{"formula": "Ge2Te3", "sg": "P-31m", "xc": "r2SCAN+rVV10", "maximum phonon frequency [cm⁻¹]": 271, "mean phonon frequency [cm⁻¹]": 114, "θ_D (from mean phonon frequency) [K]": 218, "largest phonon DOS gap [cm⁻¹]": 37, "E_ZPE [meV atom⁻¹]": 21.2, "c_V(298 K) [J g⁻¹ K⁻¹]": 0.229}
{"formula": "C6H5O2N", "sg": "P-1", "xc": "r2SCAN+rVV10", "maximum phonon frequency [cm⁻¹]": 3225, "mean phonon frequency [cm⁻¹]": 1082, "θ_D (from mean phonon frequency) [K]": 2075, "largest phonon DOS gap [cm⁻¹]": 1113, "E_ZPE [meV atom⁻¹]": 201.1, "c_V(298 K) [J g⁻¹ K⁻¹]": 1.03}
{"formula": "C49 titanium disilicide", "xc": "r²SCAN", "maximum phonon frequency [cm⁻¹]": 474, "mean phonon frequency [cm⁻¹]": 295, "θ_D (from mean phonon frequency) [K]": 565, "largest phonon DOS gap [cm⁻¹]": 0, "E_ZPE [meV atom⁻¹]": 54.8, "c_V(298 K) [J g⁻¹ K⁻¹]": 0.604, "measured": "TiSi2 (Fddd): Debye temperature 662 K (single crystal, calorimetric, T^3 term of the specific heat)"}
{"formula": "MgTeO3·6H2O", "sg": "R3", "xc": "r2SCAN+rVV10", "maximum phonon frequency [cm⁻¹]": 3462, "highest LO phonon frequency at Γ [cm⁻¹]": 3462}
{"formula": "Ag2Sn3Te4", "sg": "C2/m", "xc": "r2SCAN+rVV10", "remark": "may be too low, without LO-TO splitting", "maximum phonon frequency [cm⁻¹]": 142}
{"formula": "MgTe (magnesium telluride)", "sg": "P63/m", "xc": "r2SCAN+rVV10", "maximum phonon frequency [cm⁻¹]": 305, "mean phonon frequency [cm⁻¹]": 156, "θ_D (from mean phonon frequency) [K]": 300, "largest phonon DOS gap [cm⁻¹]": 51, "E_ZPE [meV atom⁻¹]": 29.1, "c_V(298 K) [J g⁻¹ K⁻¹]": 0.309}
{"formula": "CuIn5S8", "sg": "F-43m", "xc": "r²SCAN", "maximum phonon frequency [cm⁻¹]": 364, "mean phonon frequency [cm⁻¹]": 190, "θ_D (from mean phonon frequency) [K]": 364, "largest phonon DOS gap [cm⁻¹]": 18, "E_ZPE [meV atom⁻¹]": 35.2, "c_V(298 K) [J g⁻¹ K⁻¹]": 0.359}
{"formula": "BaZnF4 (barium zinc fluoride)", "sg": "Cmc21", "xc": "r²SCAN", "maximum phonon frequency [cm⁻¹]": 499, "highest LO phonon frequency at Γ [cm⁻¹]": 499, "mean phonon frequency [cm⁻¹]": 216, "θ_D (from mean phonon frequency) [K]": 415, "largest phonon DOS gap [cm⁻¹]": 0, "E_ZPE [meV atom⁻¹]": 40.2}